cubic VN was studied in DFT (PBE), where its bulk modulus equals 316 GPa. In the lab, VN (Fm-3m) shows a bulk modulus of 268 GPa (single crystal, film, Voigt-Reuss-Hill average of measured single-crystal elastic constants).

Within rSCAN, hexagonal Ta4WN5 (P-6m2) is found to have a density of states within about 0.2 eV of the Fermi level of 0.217 states/eV per atom.

Within HSE06 hybrid DFT, a nanosheet of BiSb3Se2Te4 is found to have a calculated smallest direct gap of 1.329 eV.

Within PBE0@PBE, rhombohedral SnSi6Ge7 (R3) ((0001) biaxial strain, ε = +0.8%) is found to have a calculated smallest direct gap of 2.425 eV.

Within SevenNet-l3i5 (machine-learned potential), Pd2Ge (P63/mmc) is found to have a volume of 15.4 Å³/atom.

PbSrTi2O6 (P4/mmm) was studied in revTPSS (remark: doubtful: it includes the strain energy of another functional's geometry), where its formation energy equals -2.76 eV/atom.

hexagonal AlBNP (P-6m2) was studied in PET-MAD-S 1.6+D3(BJ) (machine-learned potential), where its volume equals 14.3 Å³/atom.

AuCu2Sn3 (Cm) (-1.5% biaxial strain in the (001) plane) was studied in MACE-MPA-0 (machine-learned potential), where its volume equals 20.7 Å³/atom.

Within DFT (PBE), tetragonal Sr2HfSnO6 (I4/m) is found to have a lattice constant a of 5.769 Å, a lattice constant c of 8.304 Å, a density of 6.831 g/cm³ and a mean distance to the nearest neighbour of 2.188 Å.

Within GW (G0W0@PBE), ScInN2 (P4/mmm) (+0.5% uniaxial strain along [001]) is found to have a calculated band gap of 1.37 eV.

cubic Cu2NiBi (Fm-3m) was studied in r2SCAN+rVV10, where its density of states within about 0.2 eV of the Fermi level equals 0.366 states/eV per atom and its mean Fermi velocity equals 6.149 10⁵ m/s.

Within BLYP, Au2PbSnO4 (P-3m1) is found to have a density of states within about 0.2 eV of the Fermi level of 0.334 states/eV per atom.

monoclinic SnGeSi2O8 (P2/m) was studied in DFT (PBE), where its hole mass (harmonic mean over directions) equals 1.375 m_e.

Within DFT (PBE), ZrHfSi4 (F222) is found to have a density of states within about 0.2 eV of the Fermi level of 0.318 states/eV per atom.

tetragonal SnCO4 (P4/nbm) was studied in DFT (PBE), where its lattice constant a equals 5.099 Å, its lattice constant c equals 4.025 Å, its density equals 6.178 g/cm³ and its mean distance to the nearest neighbour equals 1.556 Å.

Within SevenNet-l3i5 (machine-learned potential), Au4Li (R-3m) (-0.5% biaxial strain in the (0001) plane) is found to have an energy relative to the unstrained cell of 0.511 meV/atom and a mean in-plane stress, positive in tension of -0.998 GPa.